Computed values

Q: What does TPSS give for neutral interstitial S in tetragonal silicon disulfide (24-site supercell, μ_S at the S-rich limit) (remark: doubtful: it includes the strain energy of another functional's geometry)?
A: The defect formation energy is 1.7 eV.

In the lab, CoV2O6 (C2/m) shows an ordered moment of 4.77 μB (for Co, 4 K, neutron powder diffraction).
Task: estimate the PBEsol result for monoclinic CoV$_{2}$O$_{6}$ (cobalt metavanadate) (C2/m).
Answer: largest spin moment on one atom 2.316 μB

Q: What does PBE give for the (1 0 0) face of tetragonal HfSiSe (hafnium silicon selenide) (P4/nmm) (5.3 Å thick)?
A: The surface energy is 1.8 J/m2.

Task: estimate the r2SCAN+D3(BJ) result for a sheet of Sn2Ge2Te5Se3 (remark: doubtful).
Answer: work function 5.3 eV

Task: estimate the rev-vdW-DF2 result for Mn substituting for Zn in trigonal Cd2 S3 Zn1 (P3m1) (substitution level 1/4).
Answer: net spin moment of the cell 5 μB and largest spin moment on one atom 4.226 μB

Task: estimate the CHGNet 0.3.0 (machine-learned potential) result for CuAu-ordered In$_{0.5}$Ga$_{0.5}$P (P$\bar{4}$m2).
Answer: volume 23 Å³/atom

Task: estimate the PBEsol result for Pd substituting for Ni in rhombohedral Ni1 Si4 Ti1 (R$\bar{3}$m) (substitution level 1/4).
Answer: density of states within about 0.4 eV of the Fermi level 0.362 states/eV per atom

Task: estimate the AM05 result for the (0 1 0) face of orthorhombic Ta$_{2}$O$_{5}$ (tantala) (Cmmm) (19.4 Å thick).
Answer: ionization energy 5.5 eV

Task: estimate the PBE result for the (110) surface of Pt3Cu (Pmmm) (6.8 Å film).
Answer: surface energy 1.5 J/m2

Task: estimate the PET-OMat-S (machine-learned potential) result for the (11-20) surface of NaCuAs (P63/mmc) (8.1 Å film).
Answer: surface energy 0.7 J/m2

Q: What does revPBE+D3(BJ) give for neutral H in an interstitial position in triclinic Al1 Ga1 In4 P6 (P1) (vs. pure elements, 36 atoms/cell) (remark: doubtful: it includes the strain energy of another functional's geometry)?
A: The defect formation energy is 1.6 eV.

Task: estimate the r2SCAN result for the (1 1 0) face of tetragonal ordered Sr$_{0.5}$Ca$_{0.5}$Te (P4/mmm) (16.2 Å thick).
Answer: electron affinity 2.6 eV

Task: estimate the PBE result for the (10$\bar{1}$0) face of hexagonal Co1 Zn1 (P6$_{3}$/mmc) (9.0 Å thick).
Answer: density of states within about 0.2 eV of the Fermi level 0.907 states/eV per atom, spin polarisation near the Fermi level -58.29 % and largest spin moment on one atom 1.509 μB

Task: estimate the LDA result for the (1 1 0) face of tetragonal Co1 Ni1 (P4/mmm) (6.9 Å thick) (remark: doubtful: it includes the strain energy of another functional's geometry).
Answer: surface energy 3.0 J/m2

Q: What does HSE06@PBE give for the (100) surface of SnSiO4 (P-421m) (4.5 Å film)?
A: The ionization energy is 9.3 eV.

Task: estimate the PBEsol result for Ag substituting for Cu in tetragonal Al4 Cu1 Ir1 (I422) (substitution level 1/4).
Answer: density of states within about 0.4 eV of the Fermi level 0.428 states/eV per atom

Task: estimate the PBE result for the (11$\bar{2}$0) face of rhombohedral Cr1 Fe2 Ni1 Ti4 (R3m) (10.6 Å thick) (remark: doubtful).
Answer: density of states within about 0.2 eV of the Fermi level 1.150 states/eV per atom

Q: What does PBE+D3(BJ) give for the (0001) face of hcp lanthanum (P6$_{3}$/mmc) (18.2 Å thick) (remark: doubtful: it includes the strain energy of another functional's geometry)?
A: The surface energy is 0.9 J/m2.

Task: estimate the r2SCAN result for As substituting for Si in orthorhombic Ge1 Si1 Ti1 (F222) (substitution level 1/12).
Answer: lattice constant a 4.914 Å, lattice constant b 8.454 Å, lattice constant c 8.647 Å, mean distance from the doped site to its 10 nearest neighbours 2.760 Å and change in volume per atom 0.570 %

Q: What does PBEsol give for the (100) surface of Ga4AlP5 (Imm2) (5.8 Å film)?
A: The calculated band gap is 0.5 eV.

Task: estimate the LDA result for the (11$\bar{2}$0) face of trigonal ordered Mg$_{0.5}$Cd$_{0.5}$Te (P3m1) (4.6 Å thick).
Answer: ionization energy 6.0 eV

Q: What does PBEsol give for a thin film exposing the (110) face of S4 Sn1 Ti1 (approximately 8 Å thick, indexed in the unit cell of the ordered structure)?
A: The electron affinity is 5.5 eV.

Q: What does PBE0@PBE give for the (10-10) surface of MgTe (P63mc) (4.0 Å film)?
A: The ionization energy is 6.7 eV.

Task: estimate the PBE result for trigonal C2 Si1 V1 (P3m1).
Answer: density of states within about 0.4 eV of the Fermi level 0.523 states/eV per atom, spin polarisation near the Fermi level 12.52 % and largest spin moment on one atom 0.484 μB

Q: What does r2SCAN give for P substituting for S (next to 1 Mg and 3 Zn) in rhombohedral ordered Mg$_{0.25}$Cd$_{0.25}$Zn$_{0.5}$S (R3m) (25% P substitution) (remark: doubtful)?
A: The net spin moment of the cell is 0.306 μB and the largest spin moment on one atom is 0.126 μB.

Task: estimate the LDA result for C2Si (P3m1).
Answer: calculated band gap 1.3 eV

Q: What does LDA give for the (1 1 0) face of tetragonal ordered Hf$_{0.5}$Ti$_{0.5}$N (P4/mmm) (8.8 Å thick) (remark: doubtful: the k-mesh, or the interpolation on it, may be too coarse)?
A: The density of states within about 0.2 eV of the Fermi level is 0.505 states/eV per atom.

As measured, bulk Pd (Fm-3m) has a band gap of 0 eV (a metal, no gap).
Task: estimate the revPBE result for the (1 1 1) face of cubic Pd (palladium) (Fm$\bar{3}$m) (4.5 Å thick).
Answer: calculated band gap 0.0 eV

Task: estimate the SevenNet-0 (machine-learned potential) result for the (1 0 0) face of tetragonal Al4 Ba1 (I4/mmm) (9.1 Å thick).
Answer: surface energy 0.6 J/m2

Q: What does PBE+D3(BJ) give for neutral Li in an interstitial position in 1T-titanium diselenide (27-atom simulation cell)?
A: The density of states within about 0.4 eV of the Fermi level is 0.348 states/eV per atom.

Task: estimate the LDA result for a neutral In vacancy in rhombohedral ordered In$_{0.5}$Al$_{1.5}$O$_{3}$ (R3) (40-atom simulation cell).
Answer: net spin moment of the cell 3 μB and largest spin moment on one atom 0.515 μB

Q: What does PBEsol give for the (1 1 0) face of tetragonal Na1 Pb1 (P4/mmm) (11.9 Å thick)?
A: The work function is 3.2 eV.